Computed values

Formula & Space group & Case & Functional & Remark & Calculated smallest valence-to-conduction band gap at the same k-point [eV] & measured \\
\hline
Bi$_{4}$GeSnTe$_{8}$ & C2/m & - & rVV10 & - & 0.403 & - \\
K$_{2}$NbO$_{6}$Ta & P4/mmm & pressurized to 10 GPa & HSE06@PBE & - & 3.906 & - \\
HfZrSn2S8 & Pm & +2% biaxial strain in the (001) plane & HSE06+D3(BJ)-ATM & - & 1.961 & - \\
HfO$_{4}$Sn & P2$_{1}$/m & - & vdW-DF-cx & - & 2.676 & - \\
Al$_{3}$As$_{3}$In$_{2}$P$_{2}$ & Cm & ε_[001] = +2.4%, uniaxial & GLLB-SC & - & 1.872 & - \\
chalcopyrite CuGaTe$_{2}$ & - & +0.8% (001) biaxial strain & r2SCAN+D3(BJ)-ATM & - & 0.744 & unstrained CuGaTe2 (chalcopyrite, I-42d): band gap = 1.2 eV (300 K) \\
Al$_{2}$HfO$_{6}$Pb & Imm2 & -3% (010) biaxial strain, out-of-plane dimension fixed & PBE & - & 3.554 & - \\
rock-salt LiCl & Fm-3m & +3% biaxial strain in the (111) plane & GW (G0W0 from LDA) & - & 8.777 & unstrained LiCl (rock salt, Fm-3m): band gap = 9.4 eV (mostly low-temperature values) \\
tetragonal Cl$_{6}$K$_{2}$Sn & - & - & HSE06@PBE & - & 4.066 & - \\
Ge$_{2}$SSe & R-3m & pressurized to 2 GPa & GW (G0W0 from PBE) & doubtful: the gap is so narrow that the bands may be crossed or inverted & 0.078 & Ge2SSe (alloy, Pnma) at ambient pressure: smallest direct gap = 1.38 eV (polarised absorption and photoreflectance) \\
Y2Ge2Te5 & P-3m1 & on the lattice of Sc2Ge2Te5 & vdW-DF-cx & - & 0.812 & - \\
GeHf$_{4}$O$_{16}$SiTi$_{2}$ & P-4m2 & - & r2SCAN & - & 4.398 & - \\